{"formula": "eulytite (Bi4Si3O12)", "xc": "LAK", "calculated minimum direct band gap [eV]": 4.64, "experimental value": "optical gap = 4.35 eV (single crystal, transmission cut-off wavelength)"}
{"formula": "orthorhombic Sb2Se3", "sg": "Pnma", "xc": "revPBE+D3", "calculated minimum direct band gap [eV]": 0.81, "experimental value": "smallest direct gap = 1.22 eV"}
{"formula": "spinel CdCr2Se4", "xc": "optB88-vdW", "calculated minimum direct band gap [eV]": 0.45, "experimental value": "band gap = 1.3 eV (spinel, 298 K, approximate)"}
{"formula": "SrAl2O4", "sg": "P2_1", "case": "based on the r2SCAN crystal structure", "xc": "TASK", "calculated minimum direct band gap [eV]": 6.97, "experimental value": "band gap = 6.5 eV"}
{"formula": "Tl6SI4", "sg": "P4/mnc", "xc": "r²SCAN+D4", "calculated minimum direct band gap [eV]": 2.01, "experimental value": "band gap = 2.04 eV"}
{"formula": "Dy2O3", "sg": "Ia-3", "xc": "revTPSS", "remark": "4f levels left out", "calculated minimum direct band gap [eV]": 3.99, "experimental value": "band gap = 4.9 eV (optical edge)"}
{"formula": "KAg2PS4", "sg": "I-42m", "case": "based on the r2SCAN crystal structure", "xc": "PBEsol-1/2", "calculated minimum direct band gap [eV]": 2.52}
{"formula": "wurtzite MgTe", "case": "r2SCAN+rVV10 optimized structure", "xc": "G₀W₀@r²SCAN", "calculated minimum direct band gap [eV]": 4.12, "experimental value": "band gap = 3.49 eV (β, wurtzite, direct)"}
{"formula": "alpha-Cr2O3", "case": "at the r2SCAN+U geometry", "xc": "r²SCANh", "calculated minimum direct band gap [eV]": 4.03, "experimental value": "Cr2O3 (corundum, R-3c): smallest direct gap = 3.2 eV (film, 300 K, UV-Vis-IR absorption)"}
{"formula": "defect chalcopyrite ZnGa2Se4", "sg": "I-4", "xc": "r²SCAN+D3", "calculated minimum direct band gap [eV]": 2.11, "experimental value": "band gap = 2.47 eV (powder, 295 K, diffuse reflectance)"}
{"formula": "galena (PbS)", "sg": "Fm-3m", "xc": "PBE0", "calculated minimum direct band gap [eV]": 1.37, "experimental value": "smallest direct gap = 0.41 eV (rocksalt, 300 K, direct)"}
{"formula": "Sr-åkermanite (Sr2MgSi2O7)", "case": "based on the r2SCAN crystal structure", "xc": "evGW0", "calculated minimum direct band gap [eV]": 8.41}
{"formula": "antifluorite Mg2Ge", "sg": "Fm-3m", "xc": "HSE06+D3", "calculated minimum direct band gap [eV]": 2.05, "experimental value": "smallest direct gap = 1.64 eV"}
{"formula": "α-MoO3", "sg": "Pnma", "case": "on the r2SCAN+rVV10 structure", "xc": "CAM-B3LYP", "calculated minimum direct band gap [eV]": 7.33, "experimental value": "MoO3 (orthorhombic alpha-MoO3, Pnma): smallest direct gap = 3.2 eV (nanostructure, diffuse reflectance spectroscopy)"}
{"formula": "cubic Rb2SnBr6", "case": "r2SCAN+rVV10 optimized structure", "xc": "HSE06 with spin-orbit coupling", "calculated minimum direct band gap [eV]": 2.13}
{"formula": "BaMnO3", "sg": "P63mc", "xc": "LAK", "calculated minimum direct band gap [eV]": 2.89}
{"formula": "LiBaB9O15", "sg": "R-3c", "case": "based on the r2SCAN crystal structure", "xc": "HISS", "calculated minimum direct band gap [eV]": 8.33}
{"formula": "enargite-type Cu3PS4", "case": "based on the r2SCAN crystal structure", "xc": "HSE", "calculated minimum direct band gap [eV]": 2.35}
{"formula": "sillenite Bi12SiO20", "xc": "AM05", "calculated minimum direct band gap [eV]": 2.76}
{"formula": "cubic Rb2S", "xc": "BEEF-vdW", "calculated minimum direct band gap [eV]": 2.17}
{"formula": "half-Heusler YNiSb", "case": "based on the r2SCAN crystal structure", "xc": "HSE06 with spin-orbit coupling", "calculated minimum direct band gap [eV]": 1.31}
{"formula": "alpha-Rh2O3", "case": "based on the r2SCAN crystal structure", "xc": "an optimally tuned hybrid with spin-orbit coupling", "calculated minimum direct band gap [eV]": 1.72, "experimental value": "Rh2O3 (III, Pbca): band gap = 1.2 eV"}
{"formula": "alpha-Sr3(PO4)2", "xc": "HSEsol", "calculated minimum direct band gap [eV]": 7.66}
{"formula": "BaLa2ZnO5", "sg": "I4/mcm", "xc": "GGA-PBEsol", "calculated minimum direct band gap [eV]": 3.36}
{"formula": "SbF3", "sg": "Ama2", "xc": "r²SCAN, corrected for spin-orbit coupling", "calculated minimum direct band gap [eV]": 5.30}
{"formula": "tetragonal ZrO2", "xc": "r²SCAN+D4", "calculated minimum direct band gap [eV]": 4.72, "experimental value": "ZrO2 (tetragonal, P42/nmc): smallest direct gap = 5.87 eV (film, nanostructure, 5 nm layers in Al2O3 nanolaminate, Al2O3 absorption subtracted, optical transmission and reflection)"}
{"formula": "LiGaSe2", "sg": "Pna21", "xc": "AM05", "calculated minimum direct band gap [eV]": 2.19, "experimental value": "band gap = 3.13 eV (295 K, optical transmittance)"}
{"formula": "K2PdSe10", "sg": "Pbam", "xc": "r²SCAN+D4", "calculated minimum direct band gap [eV]": 1.05}
{"formula": "CdCl2-type NiI2", "xc": "HSE06+D3", "calculated minimum direct band gap [eV]": 2.50, "experimental value": "NiI2 (P-3m1): band gap = 2.03 eV (film, 1 layer, 2 K, scanning tunnelling spectroscopy)"}
{"formula": "Tl3AsS4", "sg": "Pnma", "case": "on the r2SCAN+rVV10 structure", "xc": "DD-r²SCANH with spin-orbit coupling", "calculated minimum direct band gap [eV]": 2.42, "experimental value": "band gap = 1.8 eV"}
{"formula": "LiGaO2", "sg": "Pna21", "case": "on the r2SCAN structure", "xc": "G₀W₀@r²SCAN", "calculated minimum direct band gap [eV]": 6.20, "experimental value": "band gap = 5.6 eV (orthorhombic)"}
{"formula": "zircon-type DyVO4", "xc": "LAK", "remark": "4f levels left out", "calculated minimum direct band gap [eV]": 3.39, "experimental value": "band gap = 3.72 eV (powder, diffuse reflectance)"}